First-principles data

When α-Sc is calculated with revTPSS, the bulk modulus is 57 GPa. In the lab, it shows a bulk modulus of 54.6 GPa (hcp).
We ran optB86b-vdW on CsSCN (Pnma) and found that its bulk modulus is 15 GPa. Experimentally, it has a bulk modulus of 13.2 GPa (adiabatic).
We ran PET-OMAD, Reuss's bound at 300 K, on a structure that the potential relaxed and DFT didn't on marcasite-type FeSe2 (Pnnm) and found that its bulk modulus is 122 GPa. In the lab, it shows a bulk modulus of 114.1 GPa (marcasite-type orthorhombic, single crystal, 300 K, single-crystal X-ray microdiffraction in diamond anvil cell).
We ran r2SCAN, Reuss's bound, as under hydrostatic pressure on CrCuO₂ (R-3m, no. 166) and found that its bulk modulus is 160 GPa. Experimentally, it has a bulk modulus of 156.7 GPa (powder, high-pressure X-ray diffraction).